DFT results

Formula	Symmetry	Case	Functional	Remark	Result	lab value
WMoSeTe3	P-6m2	-	rev-vdW-DF2	-	mean electron mass 0.46 m_e	-
Al3AsSb2	Cm	-	DFT (PBEsol)	-	density of states within about 0.2 eV of the Fermi level 0.479 states/eV per atom	-
MoNi3	Pmmn	(001) in-plane biaxial strain of +0.8%	MACE-MPA-0 (machine-learned potential)	-	volume 12.1 Å³/atom	unstrained MoNi3 (Pmmn): volume = 11.90 Å³/atom (diffraction)
Nb3Au2	I4/mmm	+1.5% [001] uniaxial strain	OFR2	-	calculated band gap 0.00 eV	-
K2ScTlF6	R3	-	hybrid DFT (HSE06)	-	calculated smallest direct gap 5.811 eV	-
Na2Hg2CaBi2	R-3m	(0001) in-plane biaxial strain of -1%	hybrid DFT (HSE06)	-	calculated band gap 0.00 eV	-
FeIr8	I4/mmm	(001) in-plane biaxial strain of +3%, no out-of-plane cell relaxation	DFT (r2SCAN)	doubtful: the average over energy may be far from the value at the Fermi level itself, and can even change the other way	density of states within about 0.2 eV of the Fermi level 0.957 states/eV per atom	-
CaLaPt2Ni6B2	P6/mmm	(0001) in-plane biaxial strain of +1%	DFT (r2SCAN)	-	lattice constant a 5.208 Å; lattice constant c 6.985 Å; density 9.544 g/cm³; mean distance to the nearest neighbour 2.271 Å; shortest distance from La to its first shell of neighbours 3.007 Å; longest distance from La to its first shell of neighbours 3.007 Å	-
ZnIn2SnP4	Amm2	-	r²SCAN0	-	calculated band gap 1.51 eV	-
Ti2Rh8Zn3InGa2	I4/mmm	-	DFT (PBEsol)	-	density of states within about 0.4 eV of the Fermi level 0.254 states/eV per atom	-
hafnium germanate	I-4m2	cell parameters taken from TiGeO4	hybrid DFT (HSE06)	-	bulk modulus 308 GPa	unstrained HfGeO4 (I41/a): bulk modulus = 242 GPa
Ru2CoNiAl4	I-4m2	-	SevenNet-0 (machine-learned potential)	-	transverse speed of sound in a polycrystal 2.530 km/s; elastic Debye temperature 363.4 K	-
C14H14PtO16	P-1	-	r²SCAN+rVV10	doubtful	hole mass (harmonic mean over directions) 4.816 m_e	-
RuCoNi2Si8	R-3m	pressure: 6 GPa	vdW-DF3-opt2	-	density of states within about 0.4 eV of the Fermi level 0.257 states/eV per atom	-
TiSn2NbSe8	P3m1	(0001) in-plane biaxial strain of -1%	rVV10	-	volume 24.7 Å³/atom	-
La4AgSe7	C2/m	-	DFT (PBEsol)	-	energy of formation -1.62 eV/atom	-